DFT results

CdI2-type SnSe2, +3.38% shear, axes [11-20] and [0001] | rVV10 (remark: doubtful: it relaxed to a cell whose proportions differ from the given one's by over 8%) | strain energy per atom 0.851 meV atom⁻¹ | shear stress 0.300 GPa
Au5Sn [R32], +1.5% uniaxial strain along [0001], other dimensions held | WC | density of states within about 0.2 eV of the Fermi energy 0.281 states/eV per atom
Ruddlesden-Popper Ba2SnO4 [I4/mmm], uniaxial strain ε = +1% along [001] | GGA-PBEsol | strain energy per atom 0.760 meV atom⁻¹ | uniaxial stress (tension positive) 1.559 GPa
chalcopyrite AgAlSe2 [I-42d], +2% uniaxial strain along [100] | r²SCAN | softest optical mode frequency at q = 0 (negative if unstable) 26.36 cm⁻¹ | average high-frequency dielectric constant 6.098 | static refractive index n(0) averaged over directions 2.469; vs measured: unstrained AgAlSe2 (chalcopyrite, I-42d): refractive index 2.47
rock-salt GaN | GGA-PBEsol | atomic volume 9.4 Å³/atom; vs measured: GaN (P63mc): volume 11.52 Å³/atom (diffraction)
ordered Ba2Zn0.5Cd0.5 [Cmmm], (001) plane strained biaxially by -3% | optB86b-vdW | density of states within about 0.2 eV of the Fermi energy 1.071 states/eV per atom
TiRu2Ge [P4/mmm] | DFT-LDA | enthalpy of formation -0.66 eV per atom
Ni3ZnC [Pm-3m] | HSE | density of states within about 0.2 eV of the Fermi energy 0.590 states/eV per atom
Na2MgZnAs2 [P-4m2] | HSE | elastic stiffness coefficient c13 22.09 GPa | elastic stiffness coefficient c33 91.86 GPa | elastic stiffness coefficient c44 13.52 GPa | polycrystalline Poisson's ratio ν (Hill average) 0.296 | isotropic aggregate V_P 4.514 km s⁻¹ | polycrystalline shear wave velocity 2.428 km s⁻¹
Pb3SiGe4 [Pmm2] | r²SCAN | atomic volume 28.9 Å³/atom
Mg2CdSc6Hg3 [Cmmm] | HSE | atomic volume 22.0 Å³/atom
epsilon-InSe, uniaxial strain ε = +1.5% along [11-20] | r2SCAN+D3(BJ) (remark: without LO-TO splitting) | ω_max(Γ) 227 cm⁻¹; vs measured: unstrained InSe (P-6m2): highest zone-centre phonon 226 cm⁻¹ (Raman scattering)
half-Heusler HfPtGe, (111) plane strained biaxially by +1.6% | r²SCAN | calculated smallest valence-to-conduction band gap at the same k-point 1.240 eV
LaAlCO [R-3m] | GGA-PBEsol | hole effective mass (harmonic mean over directions) 0.756 m0 | Voigt–Reuss–Hill shear modulus 77.21 GPa | aggregate Young's modulus Y (VRH) 195.3 GPa | elastic stiffness coefficient c11 226.4 GPa | elastic stiffness coefficient c12 82.55 GPa
BaSnHgO2Cl2 [Cm] | r²SCAN | atomic volume 23.2 Å³/atom
MgAs2O6 [C2/m] | HSE12s+SOC | atomic volume 12.3 Å³/atom